Computed values

Ba₃Pb₃V₄O₁₆ (space group P1, triclinic); r2SCAN meta-GGA; atomic volume 15.5 Å³/atom
CsAuBrCl2 (space group P4/mmm); r2SCAN meta-GGA; enthalpy of formation -1.20 eV/atom
Li2CuSb (space group F-43m); HSE06 hybrid DFT; computed direct band gap 1.79 eV; crystal density 5.24 g/cm3; formation energy ΔEcp relative to the most competing phases -11 meV per atom
CaCoF6 (space group Fm-3m); r2SCAN+U; atomic volume 16.2 Å³/atom
ZrSnMo₂S₆ (space group P6₃22, hexagonal); r2SCAN+rVV10; crystal density 4.73 g/cm3; cohesive energy per atom 5.05 eV/atom
BaPdSc₂Se₆ (space group C2/m, monoclinic); HSE06 hybrid DFT; computed direct band gap 0.69 eV
vanadyl molybdate (VMoO₅) (space group P4/n, tetragonal); r2SCAN+U; computed energy band gap 1.53 eV [measured: band gap 1.6 eV (photoacoustic spectroscopy)]
Al(OH)F₂ (space group C2/m, monoclinic); r2SCAN meta-GGA; net magnetic moment μ 0.00 μ_B/atom
Y₇Fe₁₆Co₆ (space group Fm3̄m, cubic); r2SCAN meta-GGA; atomic volume 15.6 Å³/atom
RbNaS (space group P4/nmm, tetragonal); HSE06 hybrid DFT; computed direct band gap 3.54 eV
Fr₄Sb₂S₅ (space group P2/c, monoclinic); r2SCAN+rVV10; enthalpy of formation -1.02 eV/atom
KPbO(BO₃) (space group P2₁/m, monoclinic); r2SCAN meta-GGA; enthalpy of formation -1.82 eV/atom
Pb₂Bi₂Te₄S (space group P3̄m1, trigonal); r2SCAN+rVV10; atomic volume 32.8 Å³/atom
CsTlMo₂F₆ (space group C2, monoclinic); r2SCAN+U; atomic volume 19.2 Å³/atom
Ga₂SO₂(SO₄)₂F₂ (space group P1, triclinic); r2SCAN+rVV10; atomic volume 13.3 Å³/atom
Rb2ReF6 (space group P-3m1); HSE06 hybrid DFT; computed direct band gap 4.17 eV
orthorhombic lithium gallium selenide, gap: HSE06, wavelength: 589, thickness: 500; an independent-particle absorption spectrum (r2SCAN+rVV10, shifted to HSE06's gap); νd 13.8
Na₅La₃O₇ (space group I4̄m2, tetragonal); r2SCAN+rVV10; crystal density 4.44 g/cm3; cohesive energy per atom 5.16 eV/atom
CoAlSe₂ (space group I4̄2d, tetragonal); r2SCAN meta-GGA; computed energy band gap 0.57 eV
Mg₂BN₂Cl (space group Imm2, orthorhombic); HSE06 hybrid DFT; computed direct band gap 5.10 eV
RbKPb₂S₃ (space group P1̄, triclinic); HSE06 hybrid DFT; computed energy band gap 2.28 eV
magnesium indium selenide (MgIn₂Se₄) (space group Fd3̄m, cubic), gap: G0W0, wavelength: 480, thickness: 500; r2SCAN+rVV10 with independent particles and G0W0's gap, at long wavelengths; static refractive index in the independent-particle approximation 2.58; long-wavelength birefringence in the independent-particle approximation 0.000
CsBeAuS2 (space group Cccm); HSEsol; atomic volume 23.5 Å³/atom
MgZr3Te6 (space group R-3); HSE06 hybrid DFT; computed energy band gap 0.00 eV
Ca₂Rh₃Ga (space group R3̄m, rhombohedral); r2SCAN meta-GGA; enthalpy of formation -0.64 eV/atom
Na₃GaS₃ (space group P2₁/c, monoclinic); r2SCAN meta-GGA; net magnetic moment μ 0.00 μ_B/atom
Ca₂HfO₄ (space group Pbam, orthorhombic); r2SCAN+rVV10; net magnetic moment μ 0.00 μ_B/atom
Tl3CdSbO5 (space group P-1); r2SCAN+rVV10; enthalpy of formation -1.21 eV/atom
Gd₂ThO₂N₂ (space group R3̄m, rhombohedral); r2SCAN meta-GGA; maximum on-site magnetic moment 6.84 μB; saturation magnetisation μ_0M_s 0.00 T; energy gain of the FM state over the most stable alternative spin configuration -4 meV per magnetic atom
Ca₂Hf₃Zr₂O₁₂ (space group P1̄, triclinic); DFT (PBE); enthalpy of formation -3.36 eV/atom
germanium telluride (GeTe) (space group Cmc2₁, orthorhombic); r2SCAN+rVV10; crystal density 5.85 g/cm3; cohesive energy per atom 3.30 eV/atom [measured: GeTe (R3m): cohesive energy 589 kJ/mol (heats of formation); GeTe (rhombohedral, low-temperature, R3m): density 6.29 g/cm³ (x-ray density)]
Hg4CoI10 (space group I-4); r2SCAN+U; atomic volume 62.3 Å³/atom